Within HSE, strontium metatantalate (No. 60) is found to have a net magnetic moment μ of 0.00 μB/atom.
Sc2InS4 (C2/m) was studied in r²SCAN, where its net magnetic moment μ equals 0.00 μB/atom.
the titanium nickel antimonide Ti4NiSb2 (No. 140) was studied in r²SCAN, where its ΔH_f equals -0.52 eV per atom.
Bi2OSe2 (C2/m) was studied in r2SCAN+rVV10, where its lattice contribution to the thermal conductivity along a at room temperature (Boltzmann transport, r2SCAN functional) equals 0.96 W m⁻¹ K⁻¹, its b-axis lattice thermal conductivity at room temperature from the Boltzmann transport equation with r2SCAN equals 4.08 W m⁻¹ K⁻¹, its lattice thermal conductivity along [001] at room temperature obtained by solving the BTE with r2SCAN force constants equals 1.29 W m⁻¹ K⁻¹, its mean free path above which phonons carry half of the heat at room temperature (Boltzmann transport, r²SCAN) equals 15.8 nm, its mean κ_lat at room temperature with no phonon–isotope scattering (r2SCAN phonon BTE) equals 2.10 W m⁻¹ K⁻¹ and its τ_4ph⁻¹/τ_tot⁻¹ for heat-carrying modes (r2SCAN-BTE, T = 300 K) equals 10.0 %.
Within PBE0, the radium strontium dysprosium oxide RaSrDy4O8 (No. 26) (remark: 4f levels left out) is found to have a calculated energy band gap of 5.77 eV.
the lithium tin phosphide LiSnP (No. 186) was studied in r2SCAN+rVV10, where its ΔH_f equals -0.36 eV per atom.
BCuSSe (No. 9) was studied in Boltzmann equation in the hybrid HSE06, where its wave-like tunneling fraction of κ_L at room temperature from the Boltzmann transport equation with HSE06 equals 1.84 %, its κ_ph anisotropy ratio (max/min, 300 K, HSE06-BTE) equals 1.24, its lowest principal lattice thermal conductivity (LTC) at room temperature from an HSE06 phonon BTE calculation equals 6.41 W m⁻¹ K⁻¹, its mean frequency-normalised phonon linewidth at room temperature from HSE06 Boltzmann transport equals 1.78 % and its average lattice thermal conductivity at room temperature (HSE06) equals 7.17 W m⁻¹ K⁻¹.
orthorhombic perovskite neodymium indium oxide was studied in HSE (remark: 4f levels left out), where its calculated energy band gap equals 4.24 eV. Measurements on it find an optical gap of 4.13 eV (powder, diffuse reflectance).
As3FMg5O12 (No. 176) was studied in r²SCAN, where its incompressibility equals 85 GPa.
Within r2SCAN+rVV10, the calcium aluminum fluoride Ca2AlF7 (No. 62) is found to have a frequency of the softest optical mode at the Brillouin-zone center of 61 cm^-1 and a highest zone-centre phonon wavenumber with the longitudinal-optical (LO) correction of 713 cm^-1.
Within r²SCAN, ZnAlAsS (R3m) (temperature: 900, carriers: electrons, doping: 19) is found to have an AMSET-calculated n-type mobility at 900 K along the axis with the second-highest mobility of 60 cm² V⁻¹ s⁻¹, a relative contribution of polar optical phonons to electron scattering in the pure crystal at 900 K of 97 %, a polar optical phonon scattering rate of electrons in the pure crystal at 900 K of 116.5 per ps, an electron mobility at n = 10¹⁹ cm⁻³ and 900 K (AMSET) of 50 cm² V⁻¹ s⁻¹, a σ (AMSET, n_e = 10¹⁹ cm⁻³, T = 900 K) of 80 S/cm and an n-type PF_max at 900 K (AMSET, best axis) of 7.8 μW/(cm K²).
InSb2Te (No. 123) was studied in r2SCAN+rVV10, where its atomic volume equals 29.2 Å³/atom.
Within r2SCAN+D4, gallium monosulfide (No. 160) is found to have a r2SCAN-BTE phonon thermal conductivity at room temperature, maximised over all directions of 40.68 W m⁻¹ K⁻¹.
YSbSe3 (P21/m) was studied in r²SCAN, where its ΔH_f equals -1.21 eV per atom.
Within r2SCAN+U, hexagonal FeInO3 (P63/mmc) (gap: HSE06, wavelength: 589, thickness: 200) is found to have a calculated Kane energy E_P of the lowest direct interband transition of 0.00 eV.
Ba2Mg3H10 (C2/m) was studied in r²SCAN, where its atomic volume equals 12.7 Å³/atom.
Within GW (G0W0 from r2SCAN), B20 GeRu (No. 198) (start: r²SCAN) is found to have a calculated energy band gap of 0.29 eV. When it is measured, the band gap is 0.15 eV (B20 cubic, ceramic, electrical resistivity).
Within r2SCAN+U+rVV10, iron(III) oxychloride (No. 59) is found to have a net magnetic moment μ of 0.00 μB/atom.
Within G0W0 from r2SCAN, Sc4SbS3 (P63/mmc) is found to have a G0W0 quasiparticle lifetime of electrons 2 eV above the Fermi level of 3.1 fs, an inelastic mean free path of electrons at 2 eV from one-shot GW of 0.64 nm, an inelastic mean free path of electrons at 5 eV from one-shot GW of 0.4 nm, an inelastic lifetime τ of 2 eV holes in the G0W0 approximation of 5.6 fs and a hole IMFP at 2 eV (G0W0) of 3.4 nm.
Within r2SCAN+rVV10, chalcopyrite CdSnAs2 (I-42d) is found to have a mean free path above which phonons carry half of the heat at room temperature (Boltzmann transport, r²SCAN) of 229.3 nm and a relative weight of four-phonon processes in the scattering of heat-conducting phonons at room temperature from r2SCAN with van der Waals interactions of 21.2 %.
Within r²SCAN, the lanthanum indium nitride LaIn3N4 (No. 8) is found to have a D_calc of 6.54 g/cm³, a formation energy with respect to competing phases of 82 meV/atom and a cohesive energy of the solid of 4.16 eV per atom.
Within r²SCAN, MnTi2S6 (P-3m1) (remark: the magnetic order is undecided) is found to have a site magnetic moment (max.) of 3.06 μB, a magnetisation μ_0M of 0.20 T and an energy gain of the FM state over the most stable alternative spin configuration of 0.0 meV per magnetic atom.
Within r2SCAN+rVV10, PbSnTeSe (R3m) is found to have an atomic volume of 30.3 Å³/atom.
Within r²SCAN, the (010) surface of Sr7Pb3N2 (Pmna) is found to have a surface energy of 0.66 J/m2.
Within r2SCAN, harmonic, K2Au3 (Immm) is found to have a r²SCAN maximum phonon frequency ω_max of 156 cm^-1, a lowest phonon frequency at cell-doubling wave vectors from r2SCAN (negative values denote imaginary modes) of 20 cm^-1, an ω_upper/ω_lower of the lowest phonon gap (r2SCAN, 1 if none) of 1, a 1D u_rms(Au) at 0 K (r2SCAN) of 0.03884 Å, a mean vibration frequency of gold atoms with the r²SCAN meta-GGA of 73 cm^-1 and a mean force constant of Au (r2SCAN) of 77 N/m.
Within r2SCANh, the scandium molybdenum nitride Sc3MoN4 (No. 2) is found to have an atomic volume of 10.8 Å³/atom.
Within r²SCAN, Ge5Te6 (C2/c) (no spin) is found to have a D_calc of 5.34 g/cm³ and a cohesive energy of the solid of 3.01 eV per atom.
the calcium manganese oxide Ca3MnO4 (No. 12) was studied in r2SCAN+U, where its thermal-conductivity-weighted median phonon mean free path Λ_50 at room temperature (Boltzmann transport, r2SCAN with Hubbard U) equals 10.7 nm and its 4-phonon to total scattering rate ratio τ_4ph⁻¹/τ_tot⁻¹ for heat-carrying modes (phonon BTE, r2SCAN+U, 300 K) equals 15.5 %.
Within r2SCAN+rVV10, intermetallic SrRhAl4 (No. 51) is found to have a ΔH_f of -0.59 eV per atom.
Within r2SCANh, hafnium oxysulfide (No. 198) is found to have an ε_∞ of 6.23, a frequency of the softest optical mode at the Brillouin-zone center of 109 cm^-1 and a highest zone-centre phonon wavenumber with the longitudinal-optical (LO) correction of 641 cm^-1.
Within r²SCAN, the dysprosium iron silicide DyFe2Si2 (No. 139) is found to have a shear modulus of 72 GPa and a modulus of elasticity of 183 GPa.
silicon monotelluride (No. 36) was studied in r2SCAN+rVV10, where its r2SCAN-BTE phonon thermal conductivity at room temperature, maximised over all directions equals 13.88 W m⁻¹ K⁻¹.